First-principles data

hybrid DFT (HSE06) run on hexagonal At3CaNa (P6_3/mmc), under 3 GPa pressure finished: computed band gap = 2.30 eV
r2SCAN+D3(BJ) run on trigonal Al2As2InP (P3m1), -1% strain applied along the [0001] axis finished: computed band gap = 1.31 eV
HSE06+D3 run on 4H-tin disulfide finished: computed band gap = 2.35 eV; vs experiment: band gap 2.22 eV (4-layer polytype, optical absorption)
DFT (LDA) run on monoclinic Nb-Pt-Cu compound Nb2PtCu (C2/m) finished: computed band gap = 0.00 eV
DSH run on Ag3TlTiS4 (P-43m) finished: computed band gap = 3.18 eV
PBEsol+SOC run on cubic Ti-Nb-V-W compound TiNbVW (F-43m), (001)-plane biaxial strain: +1.5% finished: computed band gap = 0.00 eV
B3PW91 run on orthorhombic gallium aluminum arsenide GaAl2As3 (Imm2), under 3 GPa pressure finished: computed band gap = 2.45 eV
DFT (PBEsol) run on CaMg3Ta2N6 (P1), on the lattice of CaMg3As2N6 finished: computed band gap = 2.93 eV
hybrid DFT (HSE06) run on rhombohedral C5Mo2Si3 (R3m), +2% (0001) biaxial strain, out-of-plane dimension fixed finished: computed band gap = 0.00 eV
hybrid DFT (HSE06) run on monoclinic AsB3PSb (Cm), under uniaxial strain of +1.6% in the [100] direction, other dimensions fixed finished: computed band gap = 1.23 eV
LC-ωPBE run on tetragonal As2Ga4PSb (I-4), under uniaxial strain of -3% in the [110] direction, other dimensions fixed finished: computed band gap = 5.42 eV
hybrid DFT (HSE06) run on rhombohedral Sr-Pd-In compound Sr2Pd3In (R-3m) finished: computed band gap = 0.00 eV